Calculated properties

formula & symmetry & theory & volume [Å3/atom] & experiment \\
\hline
CdInGaSe$_{4}$ & I$\bar{4}$, No. 82 & PET-OMAD-S+D3(BJ) (machine-learned potential) & 25.1 & - \\
CsTiBr3 & P63/mmc & PBE & 33.2 & volume 32.27 Å³/atom (diffraction) \\